1. Pb$_2$Cd$_2$SnSe$_5$ [R3m]: r2SCAN meta-GGA (remark: doubtful: it includes the strain energy of another functional's geometry) ΔE$_f$ -0.60 eV per atom
2. MoTe$_2$ [P6$_3$mc], cell parameters taken from TiTe$_2$: HSE06 hybrid DFT calculated minimum direct band gap 0.338 eV; vs experiment: unstrained MoTe2 (P63/mmc): smallest direct gap 1.06 eV (spectroscopic ellipsometry)
3. Cu2CdGeTe4 [I-4]: GGA-PBEsol ΔE$_f$ 0.00 eV per atom
4. MnPd$_3$Ni$_4$ [Immm]: r2SCAN meta-GGA magnetic moment per atom 1.01 μB/atom
5. LaCu$_2$BiO$_2$Se$_2$ [P4mm]: GGA-PBEsol cell length a 3.964 Å, c 8.728 Å, crystallographic density D$_x$ 8.049 g/cm^3, mean nearest-neighbour distance 2.397 Å
6. LaAu$_4$Al$_3$ [P4/mmm]: r2SCAN meta-GGA mean density of states in a window of roughly ±0.2 eV centred on E$_F$ 0.492 states/eV per atom
7. CaPdAl$_6$ [P4/mmm]: WC atomic volume 19.2 A^3/atom
8. In$_2$Ga$_2$Al$_3$As$_7$ [R3m]: AK13 calculated E$_g$ 1.18 eV
9. cubic BaTiO$_3$ [Pm-3m], P = 8 GPa: optB88-vdW (remark: doubtful) directionally averaged hole effective mass (harmonic mean) 1.083 m_0
10. ScInPbCl$_6$ [P312], [0001] axis strained by +1.5%, remaining dimensions unchanged: HSE06 hybrid DFT calculated E$_g$ 4.40 eV
11. Cu$_2$CdSnSeTe$_3$ [Cm], -3% uniaxial strain parallel to [100]: r2SCAN meta-GGA atomic volume 28.4 A^3/atom
12. SrCaNi$_8$Sn$_4$ [I422], under biaxial strain of +1.6% in the (110) plane: TPSS calculated E$_g$ 0.00 eV